{"formula": "6H-silicon carbide", "case": "-0.5% uniaxial deformation along [11-20]", "xc": "GFN1-xTB (tight binding)", "average volume per atom [A^3/atom]": 11, "lab value": "unstrained SiC (6-layer polytype, P63mc): volume 10.36 Å³/atom (diffraction)"}
{"formula": "triiron silicide (Fe3Si)", "sg": "Pm-3n", "xc": "PET-OMat-S (machine-learned potential)", "average volume per atom [A^3/atom]": 11, "lab value": "Fe3Si (Fm-3m): volume 11.24 Å³/atom (diffraction)"}